Calculated properties

GFN1-xTB (tight binding) run on Ga6P5As (No. 25), +0.8% biaxial strain in the (100) plane finished: volume = 23.0 Å³/atom
PET-MAD-S 1.6 (machine-learned potential) run on K2TaCl6 (No. 225), +1% uniaxial strain along [110] finished: volume = 27.1 Å³/atom; vs experiment: unstrained K2TaCl6 (Fm-3m): volume 27.72 Å³/atom (293 K, diffraction)
PBEsol run on GaVC2 (No. 186) finished: volume = 12.1 Å³/atom
PBEsol run on HfTiW2Si4 (Pm) finished: volume = 14.9 Å³/atom